Simulation summary

Calculations on TiFeS2 (space group P-3m1) with PBE yield a volume of 14.5 Å³ per atom. Calculations on Bi2Te3 (space group R-3m) with rev-vdW-DF2 yield a volume of 34.7 Å³ per atom. Experimentally, it has a volume of 33.87 Å³/atom (diffraction). Calculations on Cd2PCl (space group P3m1) with r2SCAN yield a volume of 28.1 Å³ per atom. Calculations on Bi2Te2S (space group R-3m) with PBE+D3(BJ) yield a volume of 30.5 Å³ per atom. As measured, Bi2Te2S (R-3m) has a volume of 32.29 Å³/atom (diffraction). Calculations on Hg2CdTe3 (space group C2) with PBEsol yield a volume of 30.1 Å³ per atom. With r2SCAN, we obtain for BiSbSeTe2 (space group Cm) a volume of 33.2 Å³ per atom. With LDA, we obtain for BaZn2As2 (space group Pnma) a volume of 21.7 Å³ per atom. Experimentally, it has a volume of 23.19 Å³/atom (diffraction). With r2SCAN, we obtain for ordered In0.5Al0.5As0.5P0.5 (space group P3m1) a volume of 24.2 Å³ per atom. Calculations on PbSc2SnO6 (space group R3) with LDA yield a volume of 12.5 Å³ per atom. Calculations on In3AlNP3 (space group Amm2) with r2SCAN yield a volume of 21.6 Å³ per atom. With PBEsol, we obtain for ordered In0.75Ga0.25As (space group Cm) a volume of 26.8 Å³ per atom. Calculations on HfSnO4 (space group Pnc2) with SevenNet-l3i5 (machine-learned potential) yield a volume of 12.4 Å³ per atom. Calculations on Ti2MnCo (space group P4/mmm) with MACE-MPA-0 (machine-learned potential) yield a volume of 13.0 Å³ per atom. Calculations on ordered Al0.75Ga0.25P (space group P-43m) with PBE yield a volume of 20.8 Å³ per atom. With MACE-MPA-0 (machine-learned potential), we obtain for CdInAlO4 (space group R3m) a volume of 12.7 Å³ per atom. Calculations on NbAlMo (space group P3m1) with PET-MAD-S 1.6 (machine-learned potential) yield a volume of 16.3 Å³ per atom.